Computed values

ordered W₀.₅Mo₀.₅N (Pmm2) was studied in PET-MAD-S 1.6 (machine-learned potential), where its incompressibility equals 310 GPa. zincblende MgS was studied in PBEsol+D3(BJ), where its incompressibility equals 63 GPa. Experimentally, MgS (Fm-3m) has a bulk modulus of 78.9 GPa (powder, high-pressure equation of state). TiSiO₄ (Cmmm) was studied in LDA, where its incompressibility equals 276 GPa. Within PET-OMat-S (machine-learned potential), In₂Pt (I4/mcm) is found to have an incompressibility of 90 GPa. LaSi2NbO8 (I-4m2) was studied in MACE-MPA-0 (machine-learned potential), where its incompressibility equals 162 GPa. Within SevenNet-0 (machine-learned potential), CrW3C2N2 (Fmm2) is found to have an incompressibility of 314 GPa. Within MACE-MPA-0 (machine-learned potential), LuAl2N3 (Immm) is found to have an incompressibility of 229 GPa. Within SCAN, MgTiO3 (Pm-3m) is found to have an incompressibility of 205 GPa. As measured, MgTiO3 (R-3) has a bulk modulus of 161 GPa (single crystal, high-pressure single-crystal X-ray diffraction). Within PET-OMAD-S (machine-learned potential), BiTaAl₂O₈ (P2) is found to have an incompressibility of 185 GPa. Within GGA-PBEsol, BaLi₄Se₂I₂ (P4/mmm) is found to have an incompressibility of 23 GPa. Within LDA, Sn2CdZnO4 (P4/mmm) is found to have an incompressibility of 140 GPa. NbLi₃S₄ (P4̄3m) was studied in GGA-PBEsol, where its incompressibility equals 11 GPa. ScNaCs₂F₆ (Fm3̄m) was studied in LDA, where its incompressibility equals 52 GPa. Co3NiTe4 (P2/m) was studied in MACE-MPA-0 (machine-learned potential), where its incompressibility equals 89 GPa. Within PET-MAD-S 1.6 (machine-learned potential), Ta₃Zr₄N₇ (C2/m) is found to have an incompressibility of 230 GPa. Ga₂AlN₃ (P3m1) was studied in r²SCAN, where its incompressibility equals 202 GPa. BaGeO₃ (Amm2) was studied in GGA-PBE, where its incompressibility equals 60 GPa. wurtzite SiGe (P63mc) (started as wurtzite) was studied in PET-MAD-S 1.6 (machine-learned potential), where its incompressibility equals 80 GPa. NiMo (P4/mmm) was studied in GGA-PBE, where its incompressibility equals 235 GPa. BiNaO₃ (R3c) was studied in MACE-MPA-0 (machine-learned potential), where its incompressibility equals 86 GPa. L12 AlNi₃ was studied in MACE-MPA-0 (machine-learned potential), where its incompressibility equals 160 GPa. In experiments on it, the bulk modulus is 173.9 GPa (single crystal). HfMo₂CN₂ (P3m1) was studied in PET-OMAD-S (machine-learned potential), where its incompressibility equals 302 GPa. Within GGA-PBEsol, NbW (Cmmm) is found to have an incompressibility of 252 GPa. Within MACE-MPA-0 (machine-learned potential), NbW₂CN₂ (Pm) is found to have an incompressibility of 294 GPa. Within PET-OMAD-S (machine-learned potential), Pt₃Zn₃SiSn (Amm2) is found to have an incompressibility of 140 GPa. Within LDA, diamond-cubic Ge (Fd3̄m) is found to have an incompressibility of 73 GPa. Experimentally, it has a bulk modulus of 77 GPa (diamond cubic). Within GGA-PBE, Pb4S2SeTe (P2/m) is found to have an incompressibility of 47 GPa. ScInN2 (R-3m) was studied in PW91, where its incompressibility equals 178 GPa. ordered Mg₀.₅Zn₀.₅Se (P3m1) was studied in SevenNet-l3i5 (machine-learned potential), where its incompressibility equals 48 GPa. Pb₃La (Pm3̄m) (lattice fixed to that of LaIn₃) was studied in GGA-PBEsol, where its incompressibility equals 90 GPa. NbMo3N4 (P2/m) was studied in PET-MAD-S 1.6 (machine-learned potential), where its incompressibility equals 288 GPa. Al₃Cu₂Ni (P3̄m1) was studied in GGA-PBE, where its incompressibility equals 134 GPa.